Computed values

monoclinic ordered CdSe0.5S0.25Te0.25 [Pm, no. 6] by GGA-PBEsol -> density 5.596 g/cm³, mean distance to the nearest neighbour 2.601 Å, lattice constant a 6.085 Å, lattice constant b 4.324 Å, lattice constant c 8.654 Å, β of the conventional cell 90.04 °
tetragonal Mg2HfSiAs4 [I-4, no. 82], Al replacing Si, sublattice concentration 1/4 by PET-OMat-S (machine-learned potential) -> substitution energy -0.36 eV
In4GaAs4Sb [Cm], neutral As-on-In antisite (site 2 of 4), 30-atom cell, from the pure elements by MACE-MPA-0 (machine-learned potential) -> defect formation energy 1.43 eV
A15 Nb3Pt [Pm-3n, no. 223], Pd replacing Pt, sublattice concentration 1/8 by SevenNet-l3i5 (machine-learned potential) -> substitution energy 0.90 eV
trigonal YOF(0001), 6.3-Å-thick slab by HSE06@PBE -> calculated band gap 6.25 eV; vs lab value: bulk YOF (R-3m): band gap 7.2 eV (powder)
GdN (gadolinium nitride), film with its surfaces parallel to the (001) planes, around 12 angstroms thick, outermost gadolinium swapped out for yttrium by LDA -> largest spin moment on one atom 6.808 μB
Te-I, neutral Te vacancy, 27-atom supercell, elemental reference states by MACE-MPA-0+D3(BJ) (machine-learned potential) (remark: doubtful: it relaxed to a cell whose proportions differ from the given one's by over 8%) -> defect formation energy 0.50 eV; vs lab value: Te (P3121): vacancy formation energy 0.8 eV (single crystal, approximate, from quenched-in acceptor concentration attributed to vacancies, quenching)
rhombohedral Nb4C3 (niobium carbide) [R-3m, no. 166], (11-20) face, 4.7-Å-thick slab by GGA-PBEsol -> density of states within about 0.2 eV of the Fermi level 0.803 states/eV per atom
rhombohedral TaMo2N3 (tantalum molybdenum nitride) [R32, no. 155] by GGA-PBE -> energy of formation -0.80 eV/atom
TiCo2Al2 [I4mm] by GGA-PBE -> density of states within about 0.4 eV of the Fermi level 0.752 states/eV per atom
SrPtGe3 [I4mm], (100) surface, 4.5 Å film by r²SCAN -> density of states within about 0.2 eV of the Fermi level 0.603 states/eV per atom
WMoSeTeS2 [P3m1] by GGA-PBE (remark: doubtful: it includes the strain energy of another functional's geometry) -> energy of mixing from WMoSeTe3 and WMoSeS3 in the P3m1 structure 15.97 meV/atom
hcp Cu by GGA-PBE -> lattice constant a 2.577 Å, lattice constant c 4.205 Å, density 8.723 g/cm³, mean distance to the nearest neighbour 2.576 Å, shortest distance between two atoms 2.576 Å; vs lab value: Cu (fcc, Fm-3m): density 8.92 g/cm³ (298 K)
Sr2AuC, (001) film, about 10 Å thick, with As for the outermost Au by GGA-PBE -> density of states within about 0.2 eV of the Fermi level 0.938 states/eV per atom
monoclinic CaC2-II by PBE0@PBE -> calculated smallest direct gap 4.805 eV
C40 NbSi2 [P6222], (0001) surface, 4.4 Å film by GGA-PBE -> work function 4.50 eV; vs lab value: NbSi2 (P6222): work function 4.2 eV